{"formula": "InGaAlN3", "sg": "P3m1", "case": "neutral vacancy on the Al sublattice (V(Al)) (site 1 of 2), 36-atom supercell", "xc": "PBE+D3(BJ)", "remark": "doubtful: the moment doesn't fit the electron count, so bands are partly filled on this k-mesh", "net μ_spin per cell [Bohr magnetons]": 2.84, "largest single-site spin moment (m_max) [Bohr magnetons]": 0.680}
{"formula": "Al5Ga3Te3Se3S2", "sg": "Pm", "xc": "PBE+D3(BJ)", "formation enthalpy [eV per atom]": -0.54}
{"formula": "WMoO6", "sg": "Pmn21", "case": "nanosheet, number of layers: 1", "xc": "rev-vdW-DF2", "remark": "doubtful", "electron affinity (EA) [eV]": 7.84}
{"formula": "In2GaAsSb2", "sg": "Imm2", "case": "(010) surface, 13.5 Å film", "xc": "GGA-PBE", "specific surface energy [J m⁻²]": 0.38}
{"formula": "MnFe2Co4Ni5", "sg": "Pmmm", "case": "Cu at the Co position (Cu(Co)) (next to 4 Fe and 8 Ni), with 25% copper", "xc": "GGA-PBEsol", "DOS near EF (about ±0.4 eV) [states/eV per atom]": 1.011, "spin polarisation in the vicinity of the Fermi level [%]": -20.87, "net μ_spin per cell [Bohr magnetons]": 14.92, "largest single-site spin moment (m_max) [Bohr magnetons]": 2.726}
{"formula": "CdMg3SeTe3", "sg": "Pmm2", "case": "In at the Mg position (In(Mg)) (next to 1 Se and 3 Te), 1-in-12 replacement", "xc": "r2SCAN0", "remark": "doubtful", "net μ_spin per cell [Bohr magnetons]": 1}
{"formula": "GeSi5", "sg": "Pm", "case": "Ga at the Si position (Ga(Si)) (site 1 of 10), with 10% gallium", "xc": "GGA-PBEsol", "a-axis length [Å]": 6.736, "cell length b [Å]": 3.867, "cell parameter along the c axis [Å]": 9.602, "mean distance between the dopant and its 4 nearest neighbours [Å]": 2.429, "change in average atomic volume [%]": 1.440}
{"formula": "GeBiInSe4", "case": "nanosheet", "xc": "GGA-PBE", "a-axis length [Å]": 4.051, "cell length b [Å]": 7.105, "nearest-neighbor distance averaged over all atoms [Å]": 2.740, "thickness between the outermost atoms [Å]": 10.13, "average distance from In to its 6 nearest neighbors [Å]": 2.839}
{"formula": "CdZnO2", "sg": "P3m1", "case": "neutral Cd on the Zn site (Cd(Zn)) (site 3 of 3), 36 atoms per supercell, pure elements as reference", "xc": "DFT-LDA", "remark": "doubtful: it includes the strain energy of another functional's geometry", "defect formation energy [eV]": 0.68}
{"formula": "hexagonal tungsten monocarbide", "xc": "LAK", "DOS near EF (about ±0.4 eV) [states/eV per atom]": 0.123}
{"formula": "B1 tantalum monocarbide", "case": "neutral vacancy on the Ta sublattice (V(Ta)), C-rich limit, 32-atom supercell", "xc": "LAK", "remark": "doubtful: it includes the strain energy of another functional's geometry", "defect formation energy [eV]": 1.96}
{"formula": "SnMgTiTe4", "case": "neutral Ti vacancy in a sheet, 28-atom cell", "xc": "r²SCAN", "remark": "doubtful", "WF [eV]": 5.27}
{"formula": "SiGe2N4", "sg": "P21/m", "case": "neutral Si on the Ge site (Si(Ge)) (site 2 of 2), 28 atoms per supercell, pure elements as reference", "xc": "PET-OMat-S (machine-learned potential)", "defect formation energy [eV]": -2.40}
{"formula": "InAl2Sb3", "sg": "P3m1", "xc": "PET-MAD-S 1.6+D3(BJ) (machine-learned potential)", "formation enthalpy [eV per atom]": -0.21}
{"formula": "Fe3Ni2", "sg": "R-3m", "case": "(10-11) surface, 9.9 Å film", "xc": "r²SCAN", "DOS near EF (about ±0.2 eV) [states/eV per atom]": 1.004, "spin polarisation in the vicinity of the Fermi level [%]": -70.91, "largest single-site spin moment (m_max) [Bohr magnetons]": 3.086}
{"formula": "WTi3C4", "sg": "R-3m", "xc": "GGA-PBEsol", "remark": "doubtful: it includes the strain energy of another functional's geometry", "formation enthalpy [eV per atom]": -0.77}
{"formula": "NiAs-type CrTe", "sg": "P63/mmc", "case": "(11-20) surface, 8.3 Å film", "xc": "GGA-PBE", "WF [eV]": 4.29}
{"formula": "TiMoN", "sg": "I41md", "xc": "DFT-LDA", "DOS near EF (about ±0.4 eV) [states/eV per atom]": 0.744}
{"formula": "CdInAlO4", "sg": "Cm", "case": "-1.6% biaxial strain in the (11-20) plane, indexed on the ordered cell", "xc": "GGA-PBEsol", "a-axis length [Å]": 5.659, "cell length b [Å]": 3.386, "cell parameter along the c axis [Å]": 9.054}
{"formula": "LuGaAl2O6", "sg": "R3", "xc": "DFT-LDA", "formation enthalpy [eV per atom]": -3.21}
{"formula": "Pb3ZrTi2O9", "sg": "Pm", "xc": "rSCAN", "remark": "doubtful: it includes the strain energy of another functional's geometry", "formation enthalpy [eV per atom]": -2.64}
{"formula": "L12 VIr3 (111)", "case": "thickness t = 6.6 Å", "xc": "rev-vdW-DF2", "WF [eV]": 5.55}
{"formula": "ZnHgSTe (11-20)", "sg": "R3m", "case": "thickness t = 6.5 Å", "xc": "GGA-PBE", "specific surface energy [J m⁻²]": 0.21}
{"formula": "Sc6FeSb2", "sg": "P-62m", "xc": "SCAN", "average volume per atom [Å3/atom]": 21.7, "experimental value": "volume 21.81 Å³/atom (diffraction)"}